| Crystal | Space group | System | Method | Remark | Result | measured |
|---|---|---|---|---|---|---|
| Mn₄GaAlC₂ | P6̄m2, #187 | - | SevenNet-0 (machine-learned potential) | - | elastic constant C44 52.88 GPa | - |
| BaSrTi₂O₆ | Cm, #8 | - | r2SCAN | doubtful | harmonic mean of the directional hole effective masses 1.219 m0 | - |
| cubic LaAlO₃ | - | (111) in-plane biaxial strain of -2% | PBE | - | average volume per atom 11 Å^3/atom | unstrained LaAlO3 (Pm-3m): volume = 11.11 Å³/atom (diffraction) |
| Mg₄SnSiO₈ | F4̄3m, #216 | - | r2SCAN | doubtful | harmonic mean of the directional hole effective masses 3.503 m0 | - |
| Li2BaTa2O7 | I4/mmm | - | PBEsol | - | ρ_calc 7.210 g/cm3; nearest-neighbor distance averaged over all atoms 2.045 Å; unit-cell parameter a 3.981 Å; c 18.16 Å; Ba-site bond length averaged over the 12 nearest neighbours 2.812 Å | - |
| AlB₅N₆ | P6̄2m, #189 | (0001) in-plane biaxial strain of +3% | PBE+D3(BJ) | - | strain perpendicular to the (0001) plane -0.060 % | - |
| Cd₂SnGeO₆ | R3, #146 | - | LDA | - | average volume per atom 12 Å^3/atom | - |
| GeSi₅C₂ | R3m, #160 | (0001) in-plane biaxial strain of -1% | PBEsol | - | unit-cell parameter a 3.266 Å; c 36.73 Å; ρ_calc 3.482 g/cm3; nearest-neighbor distance averaged over all atoms 2.068 Å; d_min(C–first shell) 1.903 Å; longest C–X distance (X = first-shell neighbor) 1.994 Å | - |